Computed values

[DFT (LDA)] disilicon dinitride oxide in Cmc2_1, +2% biaxial strain in the (100) plane: calculated smallest direct gap = 4.643 eV
[HSE06@PBE] wurtzite aluminum antimonide in P6_3mc, -0.5% biaxial strain in the (0001) plane: calculated smallest direct gap = 1.573 eV [expt.: unstrained AlSb (F-43m): smallest direct gap 2.21 eV (298 K)]
[DFT-HSE06] rock-salt AgBr in Fm-3m, +0.5% biaxial strain in the (111) plane: calculated smallest direct gap = 3.950 eV [expt.: unstrained AgBr (phase not stated): smallest direct gap 4.44 eV (4.2 K, exciton peak plus binding energy, optical absorption)]
[GW (G0W0 from PBE)] C in R-3: calculated smallest direct gap = 6.019 eV [expt.: C (diamond, Fd-3m): smallest direct gap 7.4 eV (298 K)]
[DFT-PBE] yttrium indium nitride (YInN2) in P4/nmm, +1.5% biaxial strain in the (001) plane: calculated smallest direct gap = 0.860 eV
[DFT-HSE06] strontium zirconium titanium oxide (Sr2ZrTiO6) in I4/m, -0.75% uniaxial strain along [110]: calculated smallest direct gap = 4.182 eV
[DFT-r2SCAN] hafnium titanate in P2_1/c: calculated smallest direct gap = 2.554 eV
[DFT-HSE06] zirconium titanium sulfide (ZrTiS4) in P-3m1, +3% biaxial strain in the (0001) plane (remark: doubtful: the step to a band edge, which was taken from another method's bands, may not hold here): calculated smallest direct gap = 0.924 eV
[HSE03] SbAlSe2Te in R3m: calculated smallest direct gap = 0.470 eV
[DFT-r2SCAN] tantalum niobium oxide (TaNbO5) in C2/m: calculated smallest direct gap = 2.324 eV
[DFT-r2SCAN] indium gallium aluminum antimonide (InGaAl2Sb4) in Pm: calculated smallest direct gap = 0.409 eV
[PBE0@PBE] NbNO in I4_1md, at 16 GPa: calculated smallest direct gap = 3.383 eV [expt.: NbNO (P21/c): band gap 2.1 eV (film)]
[mBJ] quartz-type boron arsenate: calculated smallest direct gap = 6.596 eV
[HSE06@PBE] Ba2InSbSe5 in Cmc21, -1.5% biaxial strain in the (001) plane: calculated smallest direct gap = 2.073 eV
[DFT (LDA)] Ge2SSe in Pm, +3% biaxial strain in the (001) plane: calculated smallest direct gap = 0.902 eV [expt.: unstrained Ge2SSe (alloy, Pnma): smallest direct gap 1.38 eV (polarised absorption and photoreflectance)]
[DFT-HSE06] SrPbTi2O6 in P4/mmm, on the lattice of SrPbSn2O6: calculated smallest direct gap = 3.168 eV
[HSE06@PBE] tin carbide in P6_3mc: calculated smallest direct gap = 1.451 eV
[HSE06@PBE] gallium aluminum nitride (Ga5AlN6) in P31m: calculated smallest direct gap = 3.335 eV
[DFT-PBEsol] indium gallium oxide (InGaO3) in R32, +2.4% biaxial strain in the (0001) plane: calculated smallest direct gap = 1.237 eV [expt.: unstrained InGaO3 (β-Ga2O3 type, C2/m): band gap 3.3 eV (approximate)]
[GW (G0W0 from PBE)] lithium thiogallate in P-3m1, +1.5% biaxial strain in the (0001) plane: calculated smallest direct gap = 3.081 eV [expt.: unstrained LiGaS2 (Pna21): band gap 4.15 eV]
[PBE0@PBE] SbNbF8 in Cmmm: calculated smallest direct gap = 4.581 eV
[GW (G0W0 from PBEsol)] Al2PAs in R3m: calculated smallest direct gap = 2.919 eV
[HSE06@PBE] Ga8P3As5 in Amm2: calculated smallest direct gap = 1.725 eV
[HSE06@PBE] sphalerite (zinc sulfide): calculated smallest direct gap = 3.311 eV [expt.: band gap 3.67 eV (sphalerite)]
[DFT-r2SCAN] calcium strontium tin oxide (CaSrSn2O6) in P4/mmm, at 12 GPa: calculated smallest direct gap = 4.691 eV
[DFT-PBE] zinc silicon nitride in R3m: calculated smallest direct gap = 0.583 eV
[rVV10] Ga3AsP2O12 in C2, +1.6% biaxial strain in the (100) plane, other dimensions held: calculated smallest direct gap = 3.826 eV
[GW (G0W0 from PBE)] wurtzite lithium fluoride, -2% biaxial strain in the (11-20) plane: calculated smallest direct gap = 12.03 eV [expt.: unstrained LiF (Fm-3m): band gap 14.2 eV (bulk)]
[HSE06@PBE] tin dioxide in C222_1: calculated smallest direct gap = 3.931 eV [expt.: SnO2 (rutile, P42/mnm): band gap 3.8 eV (powder, UV-vis-NIR diffuse reflectance)]
[AM05] strontium zirconium lead oxide (Sr2ZrPbO6) in P4/mmm, on the lattice of Sr2ZrRuO6: calculated smallest direct gap = 2.208 eV
[PBE0] ZrSiC2 in R3m: calculated smallest direct gap = 2.425 eV
[PBE+D4] indium gallium aluminum phosphide (InGaAl3P5) in Imm2, -1.2% biaxial strain in the (010) plane: calculated smallest direct gap = 1.373 eV